| formula | space group | method | remark | result | experiment |
|---|---|---|---|---|---|
| Ga2Se2Te | R3m | r²SCAN+rVV10 | - | volume 23.6 Å³/atom | Ga2Se2Te (I41md): volume 28.26 Å³/atom (diffraction) |
| ordered GaP0.25Sb0.75 | P-4m2 | DFT (PBEsol) | doubtful: the gap is so narrow that the bands may be crossed or inverted | calculated smallest direct gap 0.048 eV | - |
| AlV2 | Cmcm | PET-MAD-S 1.6 (machine-learned potential) | - | volume 13.8 Å³/atom | - |
| HfIr2Sc2 | P-3m1 | DFT (PBEsol) | - | formation energy -0.82 eV/atom | - |